Simulation summary

| Formula | Space group | System | Method | Remark | Result | measured |
|---|---|---|---|---|---|---|
| WMoCSi | Pmm2, #25 | - | LDA | - | formation energy -0.03 eV per atom | - |
| rock-salt SnTe | - | - | TPSS | - | volume 32.6 Å³ per atom | volume = 31.45 Å³/atom (diffraction) |
| In2GaAlO6 | P-6m2, #187 | - | r²SCAN | - | elastic Debye temperature 565.1 K | - |
| BaSr2CrO5 | I4/mcm, #140 | - | PBE+U | - | lattice constant a 7.084 Å; lattice constant c 11.49 Å | - |
| TiCoNi2Al2 | Amm2, #38 | +1.6% uniaxial strain along [010] | GGA-PBEsol | - | density of states within about 0.2 eV of the Fermi level 0.685 states/eV per atom; energy relative to the unstrained cell 1.950 meV/atom; uniaxial stress, positive in tension 3.147 GPa | - |
| SbGaAs2 | Pm, #6 | - | GGA-PBEsol | - | mean distance from the Sb site to its 4 nearest neighbours 2.833 Å | - |
| Hf2TiVO8 | Cm, #8 | - | CHGNet 0.3.0+D3(BJ) (machine-learned potential) | without LO-TO splitting | highest zone-center phonon 804 cm⁻¹ | - |
| hexagonal close-packed Ru | - | - | r²SCAN | - | density of states within about 0.2 eV of the Fermi level 0.757 states/eV per atom; mean Fermi velocity 7.124 10⁵ m/s | - |
| AuGaSSe | - | two-dimensional crystal | PBE+D4 | doubtful | work function 5.40 eV | - |
| ZnGeN2 | R3m | at 15 GPa | GGA-PBEsol | - | volume 10.7 Å³ per atom | ZnGeN2 (Pna21) at ambient pressure: volume = 11.40 Å³/atom (diffraction) |
| GaAlPSb | R3m, #160 | - | r²SCAN | - | density of states within about 0.2 eV of the Fermi level 0.020 states/eV per atom | - |
| HfZrNb2O8 | P-4m2, #115 | +2% biaxial strain in the (001) plane | GGA-PBE | - | strain normal to the (001) plane -0.887 % | - |
| RuPdNiSi6 | P3m1, #156 | - | r²SCAN | - | density of states within about 0.2 eV of the Fermi level 0.225 states/eV per atom | - |
| orthorhombic Co2P | - | +1.2% biaxial strain in the (100) plane | GGA-PBEsol | - | volume 10.3 Å³ per atom | unstrained Co2P (Pnma): volume = 10.92 Å³/atom (diffraction) |
| W2Mo2SSe7 | Pm | +1.5% biaxial strain in the (001) plane | r²SCAN+D3(BJ) | - | lattice constant a 5.771 Å; lattice constant b 3.332 Å; lattice constant c 12.90 Å; density 7.662 g/cm³; mean distance to the nearest neighbour 2.506 Å; shortest distance from S to its first shell of neighbours 2.418 Å | - |
| HfZr3Nb2N6 | P3m1 | +0.5% biaxial strain in the (0001) plane | GGA-PBEsol | - | lattice constant a 3.195 Å; lattice constant c 15.40 Å; density 8.808 g/cm³; mean distance to the nearest neighbour 2.237 Å; shortest distance from Hf to its first shell of neighbours 2.236 Å; longest distance from Hf to its first shell of neighbours 2.237 Å | - |